HSE06 hybrid DFT predicts that La₂TaNb₃Ir₄ [C222, #21] has a density of states within about 0.2 eV of the Fermi energy of 0.536 states/eV per atom.
HSEsol gives AuAgSn [P4/nmm] a computed Eg of 0.00 eV.
r2SCAN meta-GGA gives HfGe [Cmcm, #63] an a-axis lattice constant of 3.753 Å, a unit-cell parameter b of 10.02 Å, a cell length c of 3.854 Å, a ρ of 11.51 g/cm³ and an average distance from each atom to its closest neighbor of 2.659 Å.
PET-MAD-S 1.6 (machine-learned potential) gives InGa₄P₂Sb₃ [R3m, #160] a ΔHf of -0.28 eV atom⁻¹.
HSE06 hybrid DFT predicts that Ta₂Mo₂Se₅Te₃ [P3m1, #156] has a computed Eg of 0.00 eV.
SG4 gives In [Cmcm, #63] (remark: without LO-TO splitting) a highest phonon wavenumber at q = 0 (without LO–TO splitting) of 126 cm^-1.
HISS predicts that Ba₃Mg₃AsN₂H₃ [R3, #146] has a C33 of 49.12 GPa, a C44 of 36.87 GPa, a νH of 0.236, a polycrystalline longitudinal elastic wave velocity vl of 4.382 km/s, a transverse wave speed cT in a polycrystalline solid of 2.575 km/s and a θD from elastic constants of 319.9 K.
r2SCAN+rVV10 predicts that CoCu₇ [Fmmm, #69] has a density of states within about 0.4 eV of the Fermi energy of 0.360 states/eV per atom and a maximum spin magnetic moment on a single atom of 1.893 Bohr magnetons.
MACE-MPA-0 (machine-learned potential) predicts that In₅N₂P₂As [R3m, #160] has a ΔHf of 0.04 eV atom⁻¹.
r2SCAN meta-GGA gives Al₃RhGa₂ [Immm, #71] a lowest optical phonon frequency at Γ (imaginary shown as negative) of 63.26 cm^-1.
r2SCAN meta-GGA gives CsInW₂O₈ [P3̄m1, #164] a lowest optical phonon frequency at Γ (imaginary shown as negative) of -36.15 cm^-1, an average high-frequency dielectric constant of 2.695, an orientationally averaged refractive index in the long-wavelength limit of 1.642 and an optical birefringence (extraordinary minus ordinary) of -0.035.
PET-OMAD-S (machine-learned potential) predicts that SnGe₂SiO₈ [C2/m, #12] has a polycrystalline shear modulus in the Voigt-Reuss-Hill approximation of 127.1 GPa, a polycrystalline Young's modulus (Hill) of 320.7 GPa, a νH of 0.262, a polycrystalline longitudinal elastic wave velocity vl of 8.077 km/s, a transverse wave speed cT in a polycrystalline solid of 4.588 km/s and a θD from elastic constants of 713.8 K.
SOGGA11 predicts that IrPdCuAl [F-43m] has a ΔHf of -0.50 eV atom⁻¹.
PET-MAD-S 1.6 (machine-learned potential) gives InAl₃AsSb₃ [P3m1, #156] a ΔHf of -0.28 eV atom⁻¹.
HSE06 hybrid DFT gives CsLiCdTeSe [C2221] a mean atomic volume of 32.0 Å³ per atom.
r2SCAN meta-GGA gives AuAg₂In [I4/mmm, #139] a ΔHf of -0.12 eV atom⁻¹.
MN15-L predicts that BaSr2CdTe4 [Cmmm] has a conduction-band effective mass of 0.20 mₑ.
PET-OMAD-S (machine-learned potential) predicts that Ga₂Al [C2/m, #12] has a mean atomic volume of 17.1 Å³ per atom.
DFT (PBEsol) predicts that VPdS2 [R-3m] has a ΔHf of -0.79 eV atom⁻¹.
r2SCAN meta-GGA gives Ir₂PdSi₂ [P4/mbm, #127] (on the lattice of Co2PdSi2) an average distance from each atom to its closest neighbor of 2.351 Å and a ⟨d⟩ from the Ir site to its 13 NNs of 2.577 Å.
GW (G₀W₀@HSE06) gives Cu₂InAlOSe₃ [P1, #1] a computed Eg^dir of 0.896 eV.
DFT (PBEsol) predicts that ScAlGa [I4/mmm] (remark: without LO-TO splitting) has a highest phonon wavenumber at q = 0 (without LO–TO splitting) of 313 cm^-1.
HSE06+D3(BJ) predicts that As₃S₃O₂ [I4/mmm, #139] has a mean atomic volume of 15.3 Å³ per atom.
rVV10 gives hexagonal GeSb₄Te₇ [P3̄m1, #164] (+1.6% uniaxial strain along [1-100]) a lowest optical phonon frequency at Γ (imaginary shown as negative) of -35.75 cm^-1.
DFT (PBEsol) predicts that Rb₂AuAgS₂ [C2/m, #12] has a mean atomic volume of 33.1 Å³ per atom.
DFT-LDA gives HfZrPt₂Ga₄ [Amm2, #38] (at 16 GPa) a density of states within about 0.2 eV of the Fermi energy of 0.344 states/eV per atom.
DFT (PBEsol) gives IrN2 [P21/c] (+2.4% biaxial strain in the (010) plane, other dimensions held) (remark: without LO-TO splitting) a highest phonon wavenumber at q = 0 (without LO–TO splitting) of 813 cm^-1.
r2SCAN meta-GGA predicts that Sn₂GeSi₅ [P4̄2m, #111] (+1.5% uniaxial strain along [110]) has a strain energy of 2.110 meV per atom and a uniaxial stress (+ tensile, − compressive) of 1.908 GPa.
MACE-MPA-0 (machine-learned potential) predicts that Pb₂HfZrO₆ [Imm2, #44] (remark: without LO-TO splitting) has a highest phonon wavenumber at q = 0 (without LO–TO splitting) of 718 cm^-1.
r2SCAN meta-GGA predicts that TiGeP2O [Cc] has a hole effective mass mh* harmonically averaged over directions of 0.536 mₑ.
DFT (PBEsol) predicts that Sc₂O₃ [Pbcn, #60] has a mean atomic volume of 11.1 Å³ per atom. Experimentally, Sc2O3 (Ia-3) has a volume of 11.80 Å³/atom (diffraction).
r2SCAN meta-GGA gives Na6OPo2 [P-3m1] a low-frequency dielectric constant of 11.9.